Compound, Symmetry, Case, Theory, Remark, Result, measured
Mo8V, I4/mmm, -, vdW-DF2, -, calculated band gap 0.00 eV, -
BeHg2MgTe4, P3m1, -, HLE17, -, mean electron mass 0.10 m_e, -
CMoSiTi, R3m, at 6 gigapascals, r²SCAN, -, calculated band gap 0.00 eV, -
A15 V3Pt, Pm-3n, -1% biaxial strain in the (001) plane, PET-OMat-S (machine-learned potential), -, volume 13.7 Å³/atom, unstrained V3Pt (Pm-3n): volume = 13.95 Å³/atom (diffraction)
Sr2Mn2CP2, C2/m, -, PET-OMat-S (machine-learned potential), -, volume 17.9 Å³/atom, -
FeIn2, Fddd, -, MACE-MPA-0 (machine-learned potential), not the ground state; without LO-TO splitting, top optical phonon 193 cm-1, -
Bi6S2Te7, C2/m, -, MACE-MPA-0+D3(BJ) (machine-learned potential), -, energy of formation -0.28 eV/atom, -
Ag4Tl4S6TeSe, P1, +3.6% uniaxial strain along [001], WC, doubtful: the gap is so narrow that the bands may be crossed or inverted, calculated smallest direct gap 0.026 eV, -
PtRu2Zr3, P4/mmm, -, GGA-PBEsol, doubtful, density of states within about 0.2 eV of the Fermi level 0.642 states/eV per atom, -
As3La4PPd2Pt2, C2, +2% equibiaxial strain in (001), r²SCAN, -, lattice constant a 8.871 Å; lattice constant b 15.36 Å; lattice constant c 9.138 Å; density 8.628 g/cm³; mean distance to the nearest neighbour 2.738 Å; shortest distance from As to its first shell of neighbours 2.577 Å, -
Fe6In2Pb3Sn, Imm2, at 3 gigapascals, SevenNet-0 (machine-learned potential), not the ground state, volume 18.9 Å³/atom, -
CoFe2Ge, P4/mmm, -, optPBE-vdW, -, volume 11.9 Å³/atom, -
Fe3MnSi4, R3, -, rMS-RPBEl, doubtful: it includes the strain energy of another functional's geometry, energy of formation -0.42 eV/atom, -
S3Ti2, R-3, [11-20] axis strained uniaxially by +1.5%, HSE, -, calculated band gap 0.00 eV, -
Al3Co3Si, R-3m, -, r²SCAN, -, volume 12.4 Å³/atom, -
C12H10Br2CdN2O4, P-1, in the unit cell of C12H10Cl2CdN2O4, DFT-LDA, doubtful, mean electron mass 5.59 m_e, -
Sc3Si2Zn4, P-62m, -, HSEsol+SOC, -, density of states within about 0.2 eV of the Fermi level 0.271 states/eV per atom, -
NbTa2W8, C2/m, -, PET-MAD-S 1.6 (machine-learned potential), without LO-TO splitting, top optical phonon 222 cm-1, -
ZrMnRh2, P4/mmm, -, GGA-PBEsol, -, density of states within about 0.4 eV of the Fermi level 0.540 states/eV per atom; largest spin moment on one atom 3.591 μB, -
Co3BSn, Pm-3m, -, MACE-MPA-0 (machine-learned potential), without LO-TO splitting, top optical phonon 582 cm-1, -
Fe5NiPdPt, Immm, -, GAM, -, net moment 1.98 μB/atom, -
AgIn2Zn, R-3m, -, HSE, -, volume 20.9 Å³/atom, -
K2LiRhF6, Fm-3m, -, PET-MAD-S 1.6 (machine-learned potential), -, energy of formation -2.70 eV/atom, -
Ag2B2SSe3, C2, "C2 chemical order, 33% hetero-pairs", r²SCAN, -, energy relative to the C2 order with 50% unlike pairs 3.332 meV/atom, -